Sc$_4$InB$_2$N$_7$ [Cm] (-1% equibiaxial strain in (001)) was studied in SevenNet-0 (machine-learned potential), where its volume equals 11.9 Å³/atom.
Within DFT (PBEsol), Ag$_2$Cu$_2$Al [R3m] is found to have a volume of 14.4 Å³/atom.
Within rSCAN, SbGa2As3 [P3m1] is found to have a volume of 26.7 Å³/atom.
Within rev-vdW-DF2, ReW₂NbS₈ [Pmm2] (+0.8% [001] uniaxial strain) is found to have a volume of 18.2 Å³/atom.
Heusler LiPd$_2$Ge was studied in DFT (PBE), where its volume equals 14.0 Å³/atom.
Si3C2Ge [Pmm2] was studied in PET-OMat-S (machine-learned potential), where its volume equals 13.4 Å³/atom.
Ga$_4$TeSe$_2$S [P3m1] (P3m1 site ordering, fraction of unlike pairs = 12%) was studied in PBE+D3(BJ), where its volume equals 25.1 Å³/atom.
Within BLYP, Cd2CrGe2 [Imm2] is found to have a volume of 24.4 Å³/atom.
wurtzite BeTe (under uniaxial strain of -0.75% in the [11$\bar{2}$0] direction) was studied in PET-OMat-S (machine-learned potential), where its volume equals 22.6 Å³/atom.
Within Stillinger-Weber (force field), Zn5S3SeTe [C222] is found to have a volume of 22.1 Å³/atom.
Pb2SrIrO6 [Fm-3m] (at 12 GPa) was studied in CHGNet 0.3.0 (machine-learned potential), where its volume equals 14.3 Å³/atom.
Experimentally, unstrained MnS (F-43m) has a volume of 21.95 Å³/atom (diffraction). Within PET-OMat-S (machine-learned potential), MnS [P6$_3$/mmc] (under uniaxial strain of -1.2% in the [0001] direction) is found to have a volume of 14.9 Å³/atom.
Within GFN1-xTB (tight binding), GeSi$_2$ [P$\bar{3}$m1] (under uniaxial strain of -2.4% in the [1$\bar{1}$00] direction) is found to have a volume of 22.5 Å³/atom.
Within vdW-DF-cx, Ni$_5$AgSn$_2$ [Amm2] is found to have a volume of 13.5 Å³/atom.
Within DFT (PBEsol), HfSnO$_4$ [P4/mmm] is found to have a volume of 10.8 Å³/atom.
KRbAl$_2$Ge$_2$O$_8$ [P3] (+1% equibiaxial strain in (0001)) was studied in DFT (PBE), where its volume equals 16.7 Å³/atom.
Measurements on Sr3Fe2O5Br2 (I4/mmm) find a volume of 16.56 Å³/atom (diffraction). Sr3Fe2O5Br2 [I4/mmm] was studied in r2SCAN+rVV10 (remark: not the ground state), where its volume equals 16.5 Å³/atom.
Within DFT (PBE), Hg$_5$Se$_2$Te$_3$ [C2] (+1.5% equibiaxial strain in (001)) is found to have a volume of 34.8 Å³/atom.
Within Stillinger-Weber (force field), Hg5Zn3SSe7 [R3m] is found to have a volume of 25.6 Å³/atom.
TiHfCN [P4/mmm] (-2% biaxial strain in the (001) plane) was studied in MS2, where its volume equals 10.5 Å³/atom.
Experiment gives unstrained BN (P63/mmc) a volume of 9.04 Å³/atom (diffraction). h-BN [P6$_3$/mmc] (under uniaxial strain of +0.75% in the [1$\bar{1}$00] direction) was studied in rVV10, where its volume equals 9.2 Å³/atom.
Within MACE-MPA-0 (machine-learned potential), YScSi2O7 [C2] is found to have a volume of 12.5 Å³/atom.
Within DFT (PBE), Na$_4$CdTl$_3$ [P$\bar{4}$m2] is found to have a volume of 27.3 Å³/atom.
GeSb2S4 [I-4m2] (at 1 GPa) was studied in RPBE, where its volume equals 23.7 Å³/atom.